Compound  Space group  Functional  Longitudinal speed of sound in a polycrystal [km/s]  Transverse speed of sound in a polycrystal [km/s]  Elastic Debye temperature [K]  experiment
Pd-Ni compound PdNi  #59  PBE  4.936  2.367  334.4  -
diamond-cubic Ge  -  PET-MAD-S 1.6 (machine-learned potential)  4.537  2.618  304.3  longitudinal speed of sound 5400 m/s (low frequency), transverse speed of sound 3.18 km/s (298 K, quasi-isotropic), Debye temperature 362 K
rock-salt ZrC  Fm-3m  PET-OMAD-S (machine-learned potential)  7.873  4.576  647.5  longitudinal speed of sound 8.24 km/s (298 K), Debye temperature 699 K (experimental value quoted from Chang)
Sn<sub>4</sub>Si<sub>3</sub>Ge<sub>5</sub>  #8  PET-MAD-S 1.6 (machine-learned potential)  4.513  2.534  283.4  -
In<sub>2</sub>GaAsP<sub>2</sub>  #9  PET-OMAD-S (machine-learned potential)  4.643  2.526  289.4  -
ordered AlAs<sub>0.75</sub>P<sub>0.25</sub>  #215  GFN1-xTB (tight binding)  5.579  2.947  352.5  -
cubic CaSnO<sub>3</sub>  -  vdW-DF2  6.891  3.987  542.1  CaSnO3 (orthorhombic, Pnma): longitudinal speed of sound 6.97 km/s (polycrystal), transverse speed of sound 4.02 km/s (polycrystal)
SnGe<sub>2</sub>N<sub>4</sub>  #11  PET-OMat-S+D3(BJ) (machine-learned potential)  6.561  3.341  463.9  -
Sc3In3Ga2BAl3N12  P3  PBEsol  7.208  3.694  535.2  -
indium gallium aluminum phosphide In<sub>5</sub>GaAl<sub>2</sub>P<sub>8</sub>  #42  SevenNet-l3i5 (machine-learned potential)  5.315  3.062  349.5  -
β-HgS  #216  PET-OMat-S (machine-learned potential)  3.127  1.555  173.2  HgS (cinnabar, P3121): longitudinal speed of sound 2.4 km/s, transverse speed of sound 1.27 km/s; HgS (phase not stated): Debye temperature 152 K (calorimetric, extrapolated to 0 K)
luzonite-type In<sub>0.25</sub>Ga<sub>0.75</sub>P  #215  PBE  5.576  3.241  380.9  -
GaAl<sub>3</sub>B<sub>2</sub>As<sub>4</sub>P<sub>2</sub>  #8  PET-OMat-S (machine-learned potential)  6.287  3.612  446.7  -
Mg<sub>2</sub>Zn<sub>2</sub>S<sub>3</sub>Te  #38  PBE  4.856  2.510  290.1  -
Al<sub>3</sub>BAs<sub>4</sub>  #215  PBE  6.054  3.546  424.5  -
In<sub>4</sub>Al<sub>2</sub>B<sub>2</sub>Sb<sub>3</sub>As<sub>5</sub>  #38  MACE-MPA-0 (machine-learned potential)  3.973  1.944  220.0  -
HgTe  F-43m  PET-OMAD-S (machine-learned potential)  2.501  1.061  109.5  longitudinal speed of sound 2.76 km/s (298 K), Debye temperature 144 K (sphalerite, 0 K)
Mg4TeSe3  P-43m  PBE  4.318  2.131  232.8  -
In<sub>2</sub>Ga<sub>3</sub>AlAsP<sub>5</sub>  #8  MACE-MPA-0 (machine-learned potential)  5.423  2.932  341.8  -
Ca6N2BiSb  Fm-3m  optB88-vdW  5.392  3.405  390.4  -
ordered Ta<sub>0.25</sub>Nb<sub>0.75</sub>  #225  PBEsol  4.769  2.019  261.6  -
AlGa3As3Sb  Pmm2  PBEsol  4.832  2.783  318.4  -
lithium zinc phosphide LiZnP  #216  r2SCAN  6.293  3.937  518.1  -
Sn3Si5  P-43m  GFN1-xTB (tight binding)  5.151  2.524  286.5  -